## MgHgS2 (P3m1)
PET-OMAD-S (machine-learned potential) results
remark: without LO-TO splitting
highest phonon wavenumber at q = 0 (without LO–TO splitting): 327 cm-1

## full-Heusler NbFe2Al (Fm-3m), (110) plane strained biaxially by +2%, remaining dimensions unchanged
LDA results
energy relative to the unstrained structure: 16.15 meV per atom
mean in-plane stress σ∥ (positive = tensile): 10.47 GPa

## Bi2O2S (P-3m1)
GGA-PBEsol results
minimum optical phonon frequency ω_min at the Γ point (imaginary modes negative): 69.23 cm-1
lattice thermal conductivity (κxx + κyy + κzz)/3 at 300 K: 2.244 W/mK
in-plane (⊥ c) lattice thermal conductivity at 300 K: 2.198 W/mK
c-axis phonon thermal conductivity κph at T = 300 K: 2.337 W/mK
average lattice thermal conductivity of the isotopically pure crystal at 300 K: 2.245 W/mK

## NbReSeTe3 (P3m1)
MS2 results
density of states within about 0.2 eV of the Fermi energy: 0.775 states/eV per atom

## KScTe2 (R-3m)
r²SCAN results
remark: without LO-TO splitting
highest phonon wavenumber at q = 0 (without LO–TO splitting): 239 cm-1

## Sc2ZnSb (Amm2)
PET-OMAD-S (machine-learned potential) results
formation enthalpy: -0.64 eV atom⁻¹

## L12 HfIr3, applied [001]–[110] shear of +1.5%
HISS results
computed energy gap: 0.00 eV

## MgSc2O4 (Imma)
r²SCAN results
minimum optical phonon frequency ω_min at the Γ point (imaginary modes negative): 167.4 cm-1
lattice thermal conductivity (κxx + κyy + κzz)/3 at 300 K: 17.95 W/mK
average lattice thermal conductivity of the isotopically pure crystal at 300 K: 18.05 W/mK

## Fe4CoNiB4 (C2/m)
r²SCAN results
volume: 8.9 A^3/atom

## SiO2 (P1)
PET-OMat-S (machine-learned potential) results
volume: 17.5 A^3/atom
measured: volume 14.74 Å³/atom (diffraction)

## Sb2SnSe5 (P1), -2.4% biaxial strain in the (001) plane, other dimensions held
rVV10 results
remark: without LO-TO splitting
highest phonon wavenumber at q = 0 (without LO–TO splitting): 230 cm-1

## ZrAuAl (F-43m)
rev-vdW-DF2 results
computed lowest direct bandgap: 0.523 eV